First-principles data

orthorhombic BaBr2 in Pnma, at 2 GPa by DFT (PBEsol) → volume 30.8 Å³ per atom; vs observed: BaBr2 (Pnma) at ambient pressure: volume 33.90 Å³/atom (diffraction)
LaLuAl2O6 in I-42m, +2% biaxial strain in the (001) plane, other dimensions held by DFT (PBEsol) → hole mass (harmonic mean over directions) 1.082 m_e, energy relative to the unstrained cell 10.21 meV/atom, mean in-plane stress, positive in tension 7.966 GPa
orthorhombic GeSi$_{2}$O$_{6}$ in No. 21, +3% biaxial strain in (010), no Poisson relaxation by DFT (PBE) → energy relative to the unstrained cell 21.46 meV/atom, mean in-plane stress, positive in tension 7.301 GPa
monoclinic PdNi$_{3}$Ge$_{4}$ in No. 6, biaxially strained by -2.4% in the (010) plane by DFT (PBE) → density of states within about 0.2 eV of the Fermi level 0.287 states/eV per atom
trigonal Rb$_{2}$PtC$_{2}$ in No. 164 by DFT (PBE) → shear modulus (Hill average) 16.63 GPa, Young's modulus (Hill average) 43.26 GPa, elastic constant C11 35.25 GPa, elastic constant C12 16.31 GPa, elastic constant C13 7.25 GPa
BiSb3SeTe5 in Cm, +2.4% biaxial strain in the (100) plane by HSE06@PBE → calculated band gap 0.00 eV
rhombohedral Cu$_{3}$TeS$_{3}$Cl in No. 160 by DFT (PBE) (remark: doubtful) → hole mass (harmonic mean over directions) 0.937 m_e
hcp Pd in P63/mmc, -2% biaxial strain in the (10-10) plane by r2SCAN meta-GGA → lowest optical phonon at the zone centre (negative if imaginary) 54.50 cm⁻¹
trigonal Pb$_{2}$CGe in No. 156 by MACE-MPA-0 (machine-learned potential) → elastic constant C44 18.32 GPa, Poisson's ratio (Hill average) 0.339, longitudinal speed of sound in a polycrystal 2.975 km/s, transverse speed of sound in a polycrystal 1.469 km/s, elastic Debye temperature 168.0 K
orthorhombic FeS$_{2}$, biaxially strained by +1.5% in the (001) plane by HSE06 hybrid DFT → calculated band gap 2.00 eV
orthorhombic ordered Si$_{0.5}$Ge$_{0.5}$ in No. 51 by SCAN → calculated band gap 0.56 eV; vs observed: Si0.5Ge0.5 (alloy, amorphous): optical gap 1.43 eV (film, hydrogenated a-Si,Ge:H, about 50 at.% Ge, magnetron sputtered, Tauc plot)
rhombohedral Ti$_{2}$Nb$_{2}$MoC$_{5}$ in No. 166 by DFT-LDA → volume 10.3 Å³ per atom